Q: What does rVV10 give for A15 AuZr$_3$?
A: The E$_f$ is -0.3 eV per atom.

Measurements on V5Ge3 (P63/mcm) find a volume of 14.23 Å³/atom (diffraction).
Q: What does HSE06+D3 give for tetragonal V$_5$Ge$_3$ (vanadium germanide) (I4/mcm)?
A: The mean atomic volume is 13 Å3/atom.

In experiments on Mo (Im-3m), the shear modulus is 121 GPa (bcc), the Young's modulus is 325 GPa (bcc, 298 K), the Poisson's ratio is 0.3 (bcc, polycrystal, from sound speeds), the C11 is 465 GPa (body-centered cubic, quoted earlier experiment) and the C12 is 176 GPa (bcc, single crystal, 298 K).
Q: What does BEEF-vdW give for body-centered cubic Mo?
A: The isotropic shear modulus is 119 GPa, the E$_{iso}$ is 310 GPa, the isotropic Poisson ratio ν is 0.299, the stiffness matrix element C11 is 456 GPa, the stiffness matrix element C12 is 157 GPa and the stiffness matrix element C13 is 157 GPa.

As measured, CsCaCl3 (Pm-3m) has a = 5.399 Å (cubic perovskite, 260 K, neutron powder diffraction).
Q: What does r2SCAN+rVV10 give for cubic perovskite CsCaCl3 (Pm-3m)?
A: The cell parameter a is 5.367 angstrom.